CNCl (space group Pmmn) | r2SCAN+D4 | calculated least direct gap 6.35 eV
C4 N3 Na1 (space group Pmmn, orthorhombic) | DFT-r2SCAN | calculated least direct gap 3.68 eV
Cl6 Cu1 W1 (space group R3, rhombohedral) | r2SCAN+rVV10 | calculated least direct gap 0.14 eV
Cs2AgIBr2 (space group Pnma) | HSEsol | calculated least direct gap 3.89 eV | calculated band gap with spin-orbit coupling 3.68 eV | density 4.57 g/cm³ | energy above competing phases -12 meV/atom; vs measured: optical gap = 3.53 eV (powder, UV-vis spectrum), band gap = 3.53 eV (powder, UV-vis absorption)
Au1 Cs2 P1 (space group Cmcm, orthorhombic) | DFT-HSE06 | calculated least direct gap 1.37 eV
Br6 Te1 Tl2 (space group I4/m, tetragonal) | r2SCAN+rVV10 | calculated least direct gap 2.45 eV; vs measured: Br6 Te1 Tl2 (P4/mnc): optical gap = 2.06 eV (optical)
Br2 Fe2 O5 Sr3 (space group I4/mmm, tetragonal) | DFT-PBE | calculated least direct gap 1.01 eV
Ge1 Li2 O4 Sr1 (space group I-42m, tetragonal) | DFT-PBE | calculated least direct gap 4.21 eV
As1 Hg3 I1 Se4 (space group P31c, trigonal) | DFT-HSE06 | calculated least direct gap 2.37 eV
CaCl2-type PtO2 | HSE06+D3 | calculated least direct gap 2.10 eV | density 12.13 g/cm³ | energy above competing phases -175 meV/atom; vs measured: PtO2 (phase not stated): density = 10200 kg/m³ (298 K)
AgPS3 (space group C2/m) | DFT-HSE06 | calculated least direct gap 2.64 eV
Ag1 S4 Ta1 Tl2 (space group Fddd, orthorhombic) | DFT-HSE06 | calculated least direct gap 2.90 eV
SrHfF6 (space group P-31c) | DFT-HSE06 | calculated least direct gap 9.14 eV | density 3.78 g/cm³ | energy above competing phases 14 meV/atom
Rb3YF6 (space group Fm-3m) | DFT-HSE06 | calculated least direct gap 7.88 eV
Ba1 Li2 Na2 Te3 (space group P4mm, tetragonal) | HSEsol | calculated least direct gap 2.23 eV | density 4.20 g/cm³ | energy above competing phases 88 meV/atom
F4 Li1 Mn1 (space group P2_1/c, monoclinic) | r2SCAN+U+rVV10 | calculated least direct gap 2.08 eV
Al2 Be3 C8 Si5 (space group P3m1, trigonal) | DFT-HSE06 | calculated least direct gap 2.47 eV
Dy1 H1 Te1 (space group P-6m2, hexagonal) | DFT-PBE (remark: 4f levels left out) | calculated least direct gap 1.60 eV
Ba1 F8 Y2 (space group C2/m, monoclinic) | DFT-HSE06 | calculated least direct gap 9.59 eV
Cu1 N2 P1 (space group Pna2_1, orthorhombic) | DFT-HSE06 | calculated least direct gap 3.91 eV
C1 F2 O3 Tl4 (space group Cm, monoclinic) | DFT-HSE06 | calculated least direct gap 3.10 eV
SrCaPb (space group Pnma) | DFT-HSE06 | calculated least direct gap 0.65 eV
Cl2 O3 Si2 (space group I2_13, cubic) | DFT-r2SCAN | calculated least direct gap 6.56 eV
MgVO2 (space group R-3m) | r2SCAN+U | calculated least direct gap 2.66 eV
Ag1 B1 I4 (space group Aea2, orthorhombic) | DFT-HSE06 | calculated least direct gap 3.39 eV
I2 La3 N5 Ti2 (space group Cmmm, orthorhombic) | r2SCANh | calculated least direct gap 2.09 eV | density 5.64 g/cm³ | energy above competing phases -109 meV/atom
Hg1 I2 (space group R-3m, rhombohedral) | DFT-HSE06 | calculated least direct gap 2.87 eV; vs measured: Hg1 I2 (P42/nmc): band gap = 2.13 eV
Au1 Cs1 S1 (space group Pmma, orthorhombic) | DFT-HSE06 | calculated least direct gap 2.44 eV
Co1 La1 O3 (space group R-3c, rhombohedral) | r2SCANh | calculated least direct gap 1.91 eV | density 7.48 g/cm³; vs measured: band gap = 0.3 eV (at an unstated temperature, by optical conductivity), density = 7280 kg/m³ (298 K, from lattice constants)
H1 K1 O4 S1 (space group P2_1, monoclinic) | DFT-HSE06 | calculated least direct gap 7.83 eV
Tl2ZrBr6 (space group P4/mnc) | DFT-HSE06 | calculated least direct gap 3.68 eV | calculated band gap with spin-orbit coupling 3.48 eV
F3 P1 (space group Pnma, orthorhombic) | DFT-HSE06 | calculated least direct gap 7.28 eV